orthorhombic NbRu₂ (Immm) | SOGGA | mean atomic volume: 14.6 Å³ per atom
fcc Cu, -1% [110] uniaxial strain | optB86b-vdW | mean atomic volume: 11.6 Å³ per atom; vs measured: unstrained Cu (Fm-3m): volume = 11.60 Å³/atom (diffraction)
Ag4Ti2SeSTe4 (Cm) | BEEF-vdW | mean atomic volume: 30.2 Å³ per atom
tetragonal Sr₂Zn₃Al₄Si (P4̄m2) | PBEsol | mean atomic volume: 20.0 Å³ per atom
monoclinic NaAgAlF₆ (C2) | r2SCAN | mean atomic volume: 13.1 Å³ per atom
HfTiMnIr (P4mm) | LDA | mean atomic volume: 14.4 Å³ per atom
MgTeSe4 (P2/c) | HSE06 | mean atomic volume: 27.0 Å³ per atom
cubic Ir₂Si (Fm3̄m) | PET-OMat-S (machine-learned potential) | mean atomic volume: 15.1 Å³ per atom
rhombohedral Bi₂Sn₃As₆ (R3m) | r2SCAN | mean atomic volume: 25.4 Å³ per atom
Rb2PdC2 (P-3m1) | PBEsol | mean atomic volume: 25.7 Å³ per atom; vs measured: volume = 26.30 Å³/atom (diffraction)
tetragonal YCoSi (P4/nmm) | optB88-vdW | mean atomic volume: 17.3 Å³ per atom
monoclinic Al₄N₃P (Cm) | PBEsol | mean atomic volume: 12.5 Å³ per atom
HfSeTe (P3m1) | r2SCAN+D3(BJ)-ATM+SOC | mean atomic volume: 28.1 Å³ per atom
In2SeS (P3m1) | rVV10 | mean atomic volume: 28.9 Å³ per atom
orthorhombic MgScTiCSn (Pmmm) | HSE06 | mean atomic volume: 16.7 Å³ per atom
monoclinic NaLiAu₂Pb₂Te₄ (P2), -3% [100] uniaxial strain | r2SCAN | mean atomic volume: 30.9 Å³ per atom